Computed values

Fe3Sn [Fm-3m]
functional: PBEsol
magnetic moment per atom: 1.6 μB/atom
experiment: Fe3Sn (P63/mmc): saturation moment per atom = 1.7 μB (single crystal, 2 K, SQUID magnetometry)

NbBiCa2O6 [P4/mmm, No. 123]
functional: MACE-MPA-0 (machine-learned potential)
remark: without LO-TO splitting
maximum zone-center phonon frequency (no LO-TO splitting): 687 cm-1

ordered Ga0.75Al0.25N [P3m1, No. 156]
functional: PBEsol
V/N: 11 Å³/atom

NbSiC2 [P3m1, No. 156]
functional: PET-OMat-S (machine-learned potential)
lowest optical phonon frequency at Γ (imaginary shown as negative): 64.19 cm-1

HfSe2 (hafnium diselenide), isolated sheet, on the lattice of HfS2
functional: PBEsol
ionisation energy: 5.2 eV

Sc3LuN [Pm-3m]
functional: PBEsol
V/N: 19 Å³/atom

TaSi3C4 [P3m1], +3% uniaxial strain along [11-20]
functional: WC
calculated VBM–CBM gap: 0.0 eV

Zn4Te3S [P-43m], -2.4% biaxial strain in the (001) plane
functional: PBEsol
calculated smallest valence-to-conduction band gap at the same k-point: 1.001 eV

LiAsO2 (lithium metaarsenite) [P3m1, No. 156]
functional: LDA
calculated smallest valence-to-conduction band gap at the same k-point: 2.024 eV

Co5Ge3C [P63/mcm, No. 193]
functional: PBE
magnetic moment per atom: 0.0 μB/atom

Nb3AsP2 [Cm], +2% biaxial strain in the (010) plane
functional: r2SCAN
calculated VBM–CBM gap: 0.0 eV

WNb4CN4 [P3m1, No. 156]
functional: PET-OMat-S (machine-learned potential)
elastic modulus C44: 173.6 GPa
Poisson's ratio (Voigt–Reuss–Hill average): 0.245
polycrystalline P-wave velocity: 7.812 km/s
isotropic aggregate VS: 4.542 km/s
θD from elastic constants: 673.0 K

VTa2N3 [P-6, No. 174], -0.8% uniaxial strain along [1-100]
functional: PBEsol
E(ε) − E(0): 0.910 meV per atom
uniaxial stress σ (positive in tension): -3.364 GPa

MnTe [P63/mmc], +1% biaxial strain in the (11-20) plane
functional: MACE-MPA-0 (machine-learned potential)
V/N: 24 Å³/atom
experiment: unstrained MnTe (Fm-3m): volume = 26.73 Å³/atom (diffraction)

ordered Hg0.5Zn0.5Se [P3m1, No. 156], +1% biaxial strain in the (0001) plane
functional: PBE
V/N: 27 Å³/atom

MoW2O9 [Cmmm, No. 65], -4.5% biaxial strain in the (001) plane
functional: PBEsol
E(ε) − E(0): 96.56 meV per atom
average of the two in-plane principal stresses (tension taken as positive): -24.30 GPa

Sc2Se2Te [R3m, No. 160], -1.5% biaxial strain in the (0001) plane, other dimensions held
functional: PBE+D3(BJ)
lowest optical phonon frequency at Γ (imaginary shown as negative): 65.13 cm-1

BiInO3 [Pnma], +3% biaxial strain in the (001) plane
functional: r2SCAN
calculated smallest valence-to-conduction band gap at the same k-point: 2.805 eV

IrMo [P-3m1, No. 164]
functional: r2SCAN
V/N: 15 Å³/atom
experiment: IrMo (Pmma): volume = 14.64 Å³/atom (diffraction)

HfSiO4 [P-6m2]
functional: LAK
remark: doubtful: it includes the strain energy of another functional's geometry
ΔHf: -3.3 eV/atom
experiment: HfSiO4 (hafnon (zircon structure), I41/amd): formation enthalpy = -2050.6 kJ/mol, or -3.5422 eV/atom (298 K, drop solution calorimetry)

FeGe2 [Fmmm]
functional: r2SCAN
remark: doubtful: it includes the strain energy of another functional's geometry
ΔHf: 0.1 eV/atom

RhPdCoFe [Pmmm, No. 47]
functional: vdW-DF-cx
V/N: 13 Å³/atom

PbGe2C [P3m1, No. 156], -3% biaxial strain in the (0001) plane
functional: rev-vdW-DF2
(0001) out-of-plane strain: 1.526 %

antifluorite potassium hexachloroplatinate
functional: TPSS
ΔHf: -1.2 eV/atom
experiment: formation enthalpy = -1259 kJ/mol (298.15 K)

AgAu3Pd [P3m1, No. 156]
functional: PBE
calculated VBM–CBM gap: 0.0 eV

NiPdCo5 [Cm, No. 8], +2% biaxial strain in the (001) plane
functional: BLYP
magnetic moment per atom: 1.3 μB/atom

SiBr3 (hexabromodisilane) [C2/m, No. 12], +2.25% shear strain between [100] and [010]
functional: HSE06
calculated VBM–CBM gap: 5.1 eV

V2WHfN4 [P3m1]
functional: PET-OMat-S (machine-learned potential)
lowest optical phonon frequency at Γ (imaginary shown as negative): 59.34 cm-1

PdCo [R-3m], -0.75% biaxial strain in the (0001) plane
functional: r2SCAN
remark: not the ground state
density of electronic states g(E) within roughly 0.4 eV on either side of the Fermi level: 1.228 states/eV per atom
largest local spin magnetic moment μ_spin: 2.081 Bohr magnetons
experiment: unstrained PdCo (alloy, Fm-3m): ordered moment = 2 μB (for Co, neutron diffuse scattering)

AlPd2Ti2P [R3m, No. 160]
functional: PET-OMat-S (machine-learned potential)
bulk modulus B0: 136 GPa

HfNBr, sheet, +1% biaxial strain in its plane
functional: PBE
CBM depth below vacuum: 4.1 eV

Ge4STeSe2 [Pm, No. 6], -1.5% biaxial strain in the (001) plane, other dimensions held
functional: PBE
hole effective mass mh* harmonically averaged over directions: 0.878 m_0